Computed values

r2SCAN+rVV10 gives AlMe3 adsorbed on 4H-SiC(0001), with one OH on each top Si atom (coverage 1.02 per nm², intact) (remark: an idealized termination) a shortest Al-O bond length between adsorbate and surface of 2.06 Å and a largest change in Al–C bond distance upon adsorption of 0.031 Å. RPBE predicts that tantalum (Ta) (space group Im-3m) (in tension along [100], other stresses relaxed) (remark: the same calculation in r2SCAN missed its lab check) has a theoretical tensile strength, taken at the first true-stress peak of 12.4 GPa. CCSD(T)//PBE0-D3(BJ) predicts that the gas-phase reaction Rh(iPr-amd)(C2H4)2 + H2 → RhH(C2H4)2 + HiPr-amd (iPr-amd: N,N'-diisopropylacetamidinato) (remark: not checked against measurements; the saddle lies below the separated products; oxidative addition wasn't searched) has a single-step enthalpy barrier at 298 K from separated reactants of 76.4 kJ/mol. Experimentally, Cd2PdSr (Cmcm) has a = 4.435 Å (single crystal, single-crystal X-ray diffraction, on the paper's own axes). DFT-r2SCAN gives Cd2PdSr (space group Cmcm) (axes a < c < b) a cell length a of 4.442 Å, a b lattice parameter of 10.687 Å and a c-axis lattice parameter of 8.117 Å. r2SCAN-D4//PBE0-D3(BJ) gives the gas-phase reaction ZrI4 + NH3 → ZrI3(NH2) + HI (remark: not checked against measurements; the saddle lies below the separated products; the barrier from the reactants' complex may be much higher) a single-step enthalpy barrier at 298 K from separated reactants of 62.0 kJ/mol. r2SCAN+rVV10 predicts that a free-standing (101) film of 5 cation layers cut from tetragonal (P42/nmc) Hf0.5Zr0.5O2 (indexed on a 3.6 × 3.6 × 5.2 Å cell, Hf and Zr in alternate planes, with 4 × (O added as a peroxide) on each face per 45 Å² cell) (remark: not checked against measurements; it may have no barrier to the lower form; only metastable) has a surface stress along the 7.16 Å cell edge (tensile positive) of -0.56 N/m, a surface stress perpendicular to the 7.16 Å cell edge (tensile positive) of -0.70 N/m and an abs. shear surface stress (along the 7.16 Å cell axis) of 0.24 N/m. ωB97M-V//ωB97X-D3(BJ) predicts that the gas-phase abstraction Ir(EtCp)(cod) + CH3 → Ir(cyclo[CH2CH2CHCHCH2CHCHCH])(EtCp) + CH4 (cod: 1,5-cyclooctadiene) has an Eckart-barrier tunneling enhancement factor at the highest saddle point at 100 °C of 6.2, an Eckart-barrier tunneling enhancement factor at the highest saddle point at 200 °C of 2.9, an Eckart-barrier tunneling enhancement factor at the highest saddle point at 300 °C of 2.1 and an Eckart-barrier tunneling enhancement factor at the highest saddle point at 400 °C of 1.7. ωB97M(2)//PBE0-D3(BJ) gives the gas-phase reaction cyclo[CH(CH3)CH2CH2CH2CH2CH2] → cyclo[CH2CH2CH2CH2CH2CH] + CH3 a ΔrH(298 K) of 379.7 kJ/mol.